{"formula": "AgTaS3(110) surface", "sg": "Cmcm, orthorhombic", "case": "6.6 Å thick film", "xc": "DFT-PBE", "computed band gap [eV]": 0.42}
{"formula": "ordered Zr0.5Ti0.5O2", "sg": "P21/m, monoclinic", "xc": "HSEsol", "computed band gap [eV]": 5.05, "expt.": "Zr0.5Ti0.5O2 (alloy, Pbcn): band gap 3.65 eV (diffuse reflectance at room temperature)"}
{"formula": "RuIrO4(100) surface", "sg": "P-421m, tetragonal", "case": "4.5 Å thick film", "xc": "DFT (LDA)", "computed band gap [eV]": 0.00}
{"formula": "Ga2AlSb3", "sg": "Cm, monoclinic", "xc": "HSE06@PBE", "computed band gap [eV]": 0.84}
{"formula": "Cd2ZnSeTe2", "sg": "Imm2", "xc": "PBE0@PBE", "computed band gap [eV]": 2.18}
{"formula": "alpha-quartz silicon dioxide", "sg": "P3221, trigonal", "xc": "HSE06@PBE", "computed band gap [eV]": 7.67, "expt.": "band gap 9.0 eV (quartz, approximate)"}
{"formula": "rubidium iron molybdate", "sg": "P-3m1, trigonal", "xc": "DFT (LDA)", "computed band gap [eV]": 0.00}
{"formula": "W2MoTeS2Se3", "case": "two-dimensional crystal", "xc": "HSE03", "computed band gap [eV]": 1.98}
{"formula": "ordered Ta0.5Nb0.5PO5", "sg": "P4mm, tetragonal", "xc": "DFT-PBEsol", "computed band gap [eV]": 3.07}
{"formula": "ordered Mg0.5Zn0.5Se(11-20) surface", "sg": "R3m, rhombohedral", "case": "12.4 Å thick film", "xc": "DFT-PBE", "computed band gap [eV]": 2.04}
{"formula": "2H-aluminum nitride", "xc": "HSE06@PBE", "computed band gap [eV]": 5.54, "expt.": "band gap 6.0 eV (hexagonal)"}
{"formula": "Ga5AlN6", "sg": "Cm, monoclinic", "xc": "HSE06@PBE", "computed band gap [eV]": 3.56}
{"formula": "BN", "sg": "P-6m2", "case": "sheet, 1 layer", "xc": "SCAN", "computed band gap [eV]": 5.23, "expt.": "BN (P-6m2): optical gap 6.1 eV (film, 1 layer, 10 K, deep-UV reflectance and photoluminescence)"}
{"formula": "ordered Hf0.5Zr0.5O2(010) surface", "sg": "P21/m, monoclinic", "case": "7.1 Å thick film", "xc": "DFT-PBEsol", "computed band gap [eV]": 3.49}
{"formula": "cubic indium(III) nitride(110) surface", "case": "8.9 Å thick film", "xc": "PBE+D4", "computed band gap [eV]": 0.43, "expt.": "bulk InN (zincblende, F-43m): band gap 0.61 eV (direct)"}
{"formula": "SnBi", "case": "(100)-oriented film, thickness ≈ 9 Å, In substituted for the outermost Sn", "xc": "DFT (r2SCAN)", "computed band gap [eV]": 0.00}